Simulation summary

NdTbGaAlO6 (P2_1, No. 4)
functional: HSE06, of the electrons alone, at long wavelengths
refractive index anisotropy (Δn): 0.030
refractive index: 1.997

samarium aluminate (Pnma, No. 62)
functional: HSE06, of the electrons alone, at long wavelengths
refractive index anisotropy (Δn): 0.032
refractive index: 1.981

Hf3ZrO8 (P-1, No. 2)
functional: r2SCAN, of the electrons alone, at long wavelengths
refractive index anisotropy (Δn): 0.087
refractive index: 2.150

Gd2ZrO5 (Cmcm, No. 63)
functional: HSE06, on the structure from r2SCAN, of the electrons alone, at long wavelengths
refractive index anisotropy (Δn): 0.046
refractive index: 1.882

neodymium tantalate (P2_1/c, No. 14)
functional: r2SCAN, of the electrons alone, at long wavelengths
refractive index anisotropy (Δn): 0.046
refractive index: 2.159

Ba5Sr2O5(O2)2 (P-1, No. 2)
functional: r2SCAN, of the electrons alone, at long wavelengths
refractive index anisotropy (Δn): 0.051
refractive index: 1.925

lanthanum tantalate (C2/c, No. 15)
functional: HSE06, of the electrons alone, at long wavelengths
refractive index anisotropy (Δn): 0.096
refractive index: 2.017

ThHf2O6 (P21/c)
functional: r2SCAN, of the electrons alone, at long wavelengths
refractive index anisotropy (Δn): 0.090
refractive index: 2.131

LuMgAlO4 (Pnma)
functional: HSE06, of the electrons alone, at long wavelengths
refractive index anisotropy (Δn): 0.051
refractive index: 1.878

BaBi6O4(PO4)4 (P-1, No. 2)
functional: HSE06, of the electrons alone, at long wavelengths
refractive index anisotropy (Δn): 0.063
refractive index: 1.970

yttrium hafnate pyrochlore
functional: r2SCAN, of the electrons alone, at long wavelengths
refractive index anisotropy (Δn): 0.000
refractive index: 2.049

Lu2ScAlO6 (P2_1/c, No. 14)
functional: HSE06, of the electrons alone, at long wavelengths
refractive index anisotropy (Δn): 0.038
refractive index: 1.979

Ba2SrIrO6 (C2/m)
functional: HSE06, on the structure from r2SCAN, of the electrons alone, at long wavelengths
refractive index anisotropy (Δn): 0.026
refractive index: 2.174

NdScO3 (Pnma)
functional: r2SCAN, of the electrons alone, at long wavelengths
refractive index anisotropy (Δn): 0.056
refractive index: 2.128
experiment: NdScO3 (Pnma): refractive index = 2.15 (film, ellipsometry at 400 nm)

NaCl-type barium oxide
functional: r2SCAN, of the electrons alone, at long wavelengths
refractive index anisotropy (Δn): 0.000
refractive index: 1.970
experiment: refractive index = 1.98 (at 589 nm, made by fusion)

tricalcium tungstate (P2_1/c, No. 14)
functional: HSE06, of the electrons alone, at long wavelengths
refractive index anisotropy (Δn): 0.033
refractive index: 1.948

CaHfTa2O8 (C2/c, No. 15)
functional: HSE06, of the electrons alone, at long wavelengths
refractive index anisotropy (Δn): 0.076
refractive index: 2.018

CaLa2ZrO6 (P2_1/c, No. 14)
functional: HSE06, of the electrons alone, at long wavelengths
refractive index anisotropy (Δn): 0.058
refractive index: 2.007

pyrochlore La2Hf2O7 (Fd-3m)
functional: r2SCAN, of the electrons alone, at long wavelengths
refractive index anisotropy (Δn): 0.000
refractive index: 2.074

Sc2Ti5O13 (Cmcm, No. 63)
functional: r2SCAN, of the electrons alone, at long wavelengths
refractive index anisotropy (Δn): 0.182
refractive index: 2.292

Sr3V2O8 (R-3m)
functional: r2SCAN, of the electrons alone, at long wavelengths
refractive index anisotropy (Δn): 0.012
refractive index: 1.895

LuScAl2O6 (Pmn2_1, No. 31)
functional: HSE06, of the electrons alone, at long wavelengths
refractive index anisotropy (Δn): 0.038
refractive index: 1.946

La2SiO5 (P21/c)
functional: HSE06, of the electrons alone, at long wavelengths
refractive index anisotropy (Δn): 0.036
refractive index: 1.851
experiment: refractive index = 1.855 (at 589 nm, middle principal value)

gallium niobate (C2/m, No. 12)
functional: HSE06, of the electrons alone, at long wavelengths
refractive index anisotropy (Δn): 0.095
refractive index: 1.988

Y2MgGeO6 (P2_1/c, No. 14)
functional: HSE06, of the electrons alone, at long wavelengths
refractive index anisotropy (Δn): 0.032
refractive index: 1.938

La2O2(SeO4) (C2/c, No. 15)
functional: HSE06, of the electrons alone, at long wavelengths
refractive index anisotropy (Δn): 0.055
refractive index: 1.897

cubic pyrochlore scandium pyrogermanate
functional: r2SCAN, of the electrons alone, at long wavelengths
refractive index anisotropy (Δn): 0.000
refractive index: 2.099
experiment: Sc2Ge2O7 (C2/m): refractive index = 1.847

LaLuO3 (Pnma)
functional: HSE06, of the electrons alone, at long wavelengths
refractive index anisotropy (Δn): 0.051
refractive index: 2.016

NdLuO3 (Pnma)
functional: r2SCAN, of the electrons alone, at long wavelengths
refractive index anisotropy (Δn): 0.071
refractive index: 2.072

Sr2ZrSnSi2O10 (Pna2_1, No. 33)
functional: HSE06, of the electrons alone, at long wavelengths
refractive index anisotropy (Δn): 0.022
refractive index: 1.702

Tl2Si3O7 (P-421m)
functional: r2SCAN, of the electrons alone, at long wavelengths
refractive index anisotropy (Δn): 0.005
refractive index: 1.841

Ba3MgO4 (R-3c, No. 167)
functional: r2SCAN, of the electrons alone, at long wavelengths
refractive index anisotropy (Δn): 0.058
refractive index: 1.963